First-principles data

Ge3Si3C2 (Pmm2), at 6 GPa | DFT-PBEsol | N(E) within ~0.2 eV of E_F: 0.087 states/eV per atom
rhombohedral In7PAs6 (R3m, rhombohedral), -1% uniaxial strain along [11-20] | SevenNet-0+D3(BJ) (machine-learned potential) | cell volume per atom: 28 Å³/atom
trigonal V3HfC2N2 (P3m1, trigonal) | DFT-r2SCAN | ΔH_f: -0.7 eV per atom
rhombohedral Bi2BaS4 (R-3m, rhombohedral) | M05 | calculated lowest direct band-gap energy E_dir: 2.769 eV
rhombohedral In5P2AsSb2 (R3m, rhombohedral) | DFT-PBEsol | cell volume per atom: 29 Å³/atom
trigonal Sn4Si3C (P3m1, trigonal) | DFT-HSE06 | elastic constant C33: 170.6 GPa | elastic constant C44: 36.95 GPa | ν (Hill average): 0.252 | Vickers hardness (empirical model): 6.461 GPa | longitudinal wave speed c_L in a polycrystal: 5.132 km/s | transverse acoustic velocity v_T in polycrystalline form: 2.956 km/s
monoclinic BiLaO2Se (P21/m, monoclinic), -3% uniaxial strain along [001] | DFT-r2SCAN | distance from La to its farthest first-shell neighbor: 2.441 Å | average lateral strain: 1.049 %
Ruddlesden-Popper Ba2ZrO4 (I4/mmm), -3% biaxial strain in the (001) plane | evGW@r2SCAN | calculated E_g: 5.1 eV
trigonal Sn2SSe2Te (P3m1, trigonal) | rev-vdW-DF2 | B_0: 32 GPa
monoclinic Tl3Sr2BaS3Cl3 (Cm, monoclinic), +1% biaxial strain in the (001) plane | DFT-PBEsol | calculated lowest direct band-gap energy E_dir: 2.480 eV
rhombohedral Al2ZnGeO6 (R3, rhombohedral) | MACE-MPA-0 (machine-learned potential) | cell volume per atom: 9 Å³/atom
V4Ni (C2/m), on the lattice of V4Rh | DFT-r2SCAN (remark: without LO-TO splitting) | ω_max(Γ): 262 cm^-1
GeSi7 (P-43m) | MACE-MPA-0 (machine-learned potential) | cell volume per atom: 21 Å³/atom
tetragonal Co2ZrCa (P4/mmm, tetragonal) | DFT-HSE06 (remark: doubtful) | cell volume per atom: 20 Å³/atom
rhombohedral AgMgI3 (R-3, rhombohedral) | r2SCAN+D3(BJ) | electron effective mass: 0.28 m_e
cubic SnAlAg (F-43m, cubic) | DFT (LDA) | N(E) within ~0.2 eV of E_F: 0.320 states/eV per atom | avg. Fermi velocity v_F: 11.08 10⁵ m/s | VRH shear modulus G: 15.62 GPa | E_VRH: 44.00 GPa | elastic constant C11: 94.68 GPa | elastic constant C12: 72.78 GPa
tetragonal ZnCu2Sc3 (P4/mmm, tetragonal), -1% uniaxial strain along [110] | DFT-HSE06 | lowest zone-centre optic mode frequency (negative when imaginary): 103.1 cm^-1
CaCuAl (P4/nmm) | AM05 | N(E) within ~0.2 eV of E_F: 0.505 states/eV per atom
Zn4S3Se (I4/mmm) | mBEEF | calculated E_g: 0.0 eV
L12 Ir3Zr (Pm-3m, cubic) | DFT-r2SCAN | density: 17.93 g/cm^3 | nearest-neighbor distance averaged over all atoms: 2.796 Å | unit-cell edge length a: 3.955 Å | Zr-site bond length averaged over the 12 nearest neighbours: 2.796 Å; vs observed: a = 3.943 Å (diffraction)
cubic CaSrCs2Cl6 (Fm-3m, cubic) | DFT-r2SCAN | ΔH_f: -2.6 eV per atom
tetragonal Au2Ti (I4/mmm, tetragonal), +1.2% biaxial strain in the (100) plane | DFT-r2SCAN | magnetic moment per atom: 0.2 μ_B/atom
α-gallium oxide (R-3c, rhombohedral) | DFT-r2SCAN | cell volume per atom: 10 Å³/atom; vs observed: Ga2O3 (C2/m): volume = 10.44 Å³/atom (273 K, diffraction)
rhombohedral LaHI2 (R3m, rhombohedral) | RPA@r2SCAN | ΔH_f: -1.6 eV per atom